Q: What does DFT-PBE give for rock-salt LuS [Fm-3m] (-0.75% biaxial strain in the (001) plane)?
A: The volume is 19.3 Å³/atom.
Experimentally, unstrained LuS (Fm-3m) has a volume of 18.85 Å³/atom (diffraction).

Q: What does PET-OMat-S+D3(BJ) (machine-learned potential) give for CdCl2-type cadmium bromide (uniaxially strained by +4.5% along [11-20], zero transverse strain)?
A: The energy relative to the unstrained cell is 7.524 meV/atom and the uniaxial stress, positive in tension is 1.742 GPa.

Task: estimate the DFT-r2SCAN result for inverse perovskite Ti3InC.
Answer: density of states within about 0.2 eV of the Fermi level 0.631 states/eV per atom

Q: What does DFT-PBE give for hexagonal zirconium monotelluride [P-6m2] (-1.2% uniaxial strain parallel to [0001])?
A: The volume is 24.1 Å³/atom.
Measurements on unstrained ZrTe (P-6m2) find a volume of 23.68 Å³/atom (diffraction).

Task: estimate the PBE+D3(BJ) result for cubic perovskite potassium magnesium hydride.
Answer: volume 12.4 Å³/atom
Experimentally, it has a volume of 13.04 Å³/atom (diffraction).

Task: estimate the PBE0 result for rhombohedral TiSiC2 [R3m] ((0001) biaxial strain, ε∥ = +2%, ε⊥ = 0).
Answer: calculated band gap 2.78 eV

Task: estimate the DFT-PBEsol result for K2Te [Fm-3m] (+2% biaxial strain in the (001) plane).
Answer: density 2.530 g/cm³, mean distance to the nearest neighbour 3.528 Å, shortest distance from Te to its first shell of neighbours 3.528 Å, longest distance from Te to its first shell of neighbours 3.528 Å and strain normal to the (001) plane -1.528 %
When unstrained K2Te (fluorite, Fm-3m) is measured, the density is 2.51 g/cm³ (X-ray).

Task: estimate the rSCAN result for tetragonal In2AlPSb2 [I-4m2] (remark: doubtful: it includes the strain energy of another functional's geometry).
Answer: energy of formation -0.26 eV/atom